| compound | symmetry | system | method | remark | result | expt. |
|---|---|---|---|---|---|---|
| tetragonal Nb5In11 | P4mm, #99 | - | r2SCAN | - | average volume per atom 21 Å3/atom | - |
| orthorhombic C14H8Se2 | Pbca, #61 | external pressure of 4 GPa | r²SCAN+rVV10 | - | electron band mass 1.39 m0 | - |
| Mn23C6 | Fm-3m | at 1.5 GPa | r2SCAN | doubtful | electronic density of states near the Fermi level (within about 0.4 eV) 0.704 states/eV per atom; spin polarisation of the electronic states near the Fermi level 6.14 %; max. atomic spin moment ms 3.451 Bohr magnetons | - |
| trigonal CsMnBiCl6 | P312, #149 | - | r²SCAN0 | - | magnetic moment 0.6 μ_B/atom | - |
| orthorhombic SrSn3Ti4O12 | Amm2, #38 | -1% [010] uniaxial strain | r2SCAN | - | theoretical band gap 1.5 eV | - |
| orthorhombic Mn3Co3Al5Ge | Cmm2, #35 | - | MACE-MPA-0 (machine-learned potential) | - | bulk modulus B 138 GPa | - |
| CuHg2AlSe4 | Cm | - | PET-MAD-S 1.6 (machine-learned potential) | - | ΔHf -0.5 eV atom⁻¹ | - |
| HfZrTi2O8 | Cm | - | BLYP | - | theoretical band gap 2.7 eV | - |
| rhombohedral Cu2NiSn | R3m, #160 | external pressure of 2.5 GPa | HSE06 | - | average volume per atom 13 Å3/atom | Cu2NiSn (Fm-3m) at ambient pressure: volume 13.26 Å³/atom (diffraction) |
| tetragonal BaCu2P2 | P4/nmm, #129 | +3% biaxial strain parallel to (001), zero out-of-plane strain | MS-B86bl | - | electronic density of states near the Fermi level (within about 0.2 eV) 0.409 states/eV per atom | - |
| tetragonal Bi2AsSeCl | I-4m2, #119 | external pressure of 0.5 GPa | TPSS | - | electronic density of states near the Fermi level (within about 0.2 eV) 0.096 states/eV per atom | - |
| monoclinic Ba2Si3O8 | P2_1, #4 | under biaxial strain of +1.5% in the (001) plane | r2SCAN | - | lowest zone-centre optic mode frequency (negative when imaginary) 44.70 cm^-1; average high-frequency dielectric constant 2.661; directionally averaged long-wavelength refractive index 1.631 | unstrained Ba2Si3O8 (P21/c): refractive index 1.645 (powder, at 589 nm, greatest principal value, immersion) |